Calculated properties

crystal  space group  case  lab value  theory  remark  result
(101)-oriented KFe2As2 surface  I4/mmm, no. 139  d_slab = 3.6 Å  -  PBEsol  -  surface energy 1.02 J/m2
C54 titanium disilicide  Fddd, no. 70  -  volume 14.14 Å³/atom (diffraction)  PET-OMat-S (machine-learned potential)  -  volume 14.1 Å³/atom
Cu2O  Pn-3m  (111) surface, 12.4 Å film  bulk Cu2O (Pn-3m): band gap 2.1 eV (298 K)  HSE03  -  calculated band gap 1.52 eV
(11-20)-oriented NiFe surface  P-6m2, no. 187  d_slab = 7.4 Å  -  r²SCAN  -  magnetic moment 1.81 μB/atom
NbMo3S8  Pmm2, no. 25  phosphorus atom occupying a sulfur lattice site (P_{S}) (site 3 of 4), dopant: P, 12.5%  -  PBE+D3(BJ)  doubtful  density of states within about 0.4 eV of the Fermi level 0.384 states/eV per atom
WMoSe2STe  -  2D form  -  PBE  doubtful  ionization potential 5.60 eV
(110)-oriented zinc-blende indium antimonide surface  -  d_slab = 9.4 Å  bulk InSb (zincblende, F-43m): band gap 0.17 eV (300 K)  PBE+D3  -  calculated smallest direct gap 0.705 eV
rock-salt ScP  Fm-3m  (110) surface, 5.6 Å film  -  LDA  doubtful: it includes the strain energy of another functional's geometry  surface energy 1.96 J/m2
(110)-oriented NaLiSe surface  F-43m, no. 216  d_slab = 18.4 Å  -  PBE  doubtful: the cells may differ in a second way, such as a distortion that only some of them made, so their differences needn't come from the stated change  surface energy 0.26 J/m2
diindium pentatelluride (In2Te5)  I4/m, no. 87  -  -  PBEsol  -  elastic constant C33 53.88 GPa; elastic constant C44 12.15 GPa; highest zone-centre vibration of the computed cell 187.3 cm⁻¹; Poisson's ratio (Hill average) 0.192; longitudinal speed of sound in a polycrystal 2.541 km/s; transverse speed of sound in a polycrystal 1.569 km/s
hafnia (HfO2)  P4_2/nmc, no. 137  (100) face, d_slab = 9.0 Å  HfO2 (phase not stated): electron affinity 2.5 eV  HSE06@PBE  -  electron affinity 1.46 eV
(010)-oriented Pb3S2Se surface  Immm, no. 71  d_slab = 9.0 Å  -  PBEsol  -  ionization potential 4.44 eV
(100)-oriented FeNiGeSi surface  P2_1, no. 4  d_slab = 9.1 Å  -  PBE  doubtful  mean distance to the nearest neighbour 2.356 Å; distance between the film's outermost nuclei 7.667 Å; shortest distance between two atoms 2.308 Å
SnSSe  P3m1  sheet, 3 layers  -  PBE+D3(BJ)  -  mean distance to the nearest neighbour 2.642 Å; height between the outermost atoms 14.94 Å; mean spacing of the layers 5.931 Å
hexagonal diamond Si  P63/mmc  neutral Si vacancy, 36-atom cell, from the pure elements  Si (Fd-3m): vacancy formation energy 3.6 eV (error 0.5 eV)  LDA  doubtful: it includes the strain energy of another functional's geometry  formation energy 3.63 eV
(100)-oriented WTiO4 surface  Pmma, no. 51  d_slab = 5.9 Å  -  r²SCAN  -  work function 3.84 eV
(010)-oriented Nb2AsP surface  Imm2, no. 44  d_slab = 6.8 Å  -  RPBE  -  work function 4.46 eV
L10 AgAu  P4/mmm  -  -  r²SCAN  -  density of states within about 0.4 eV of the Fermi level 0.265 states/eV per atom
Mg5ZnSi2O10  C2/m, no. 12  -  -  SevenNet-l3i5 (machine-learned potential)  -  bulk modulus 139 GPa
Hf2ZrS2Se4  -  2D form  -  PBE  -  lattice constant a 3.739 Å; lattice constant b 19.44 Å; height between the outermost atoms 3.241 Å
Mn2SbPSe6  -  2D form  -  PW91  -  magnetic moment 0.80 μB/atom
MgPb  R-3m, no. 166  -  -  PBE  -  lattice constant a 3.563 Å; lattice constant c 14.70 Å; density 7.136 g/cm³; mean distance to the nearest neighbour 3.199 Å; shortest distance between two atoms 3.199 Å
brucite MgH2O2  -  2D form, 1 monolayer  -  LDA  -  ionization potential 4.64 eV
InGaAlP3  Cm  neutral Ga vacancy, 36-atom cell  -  LDA  doubtful: the moment doesn't fit the electron count, so bands are partly filled on this k-mesh  net spin moment of the cell 1.206 μB; largest spin moment on one atom 0.141 μB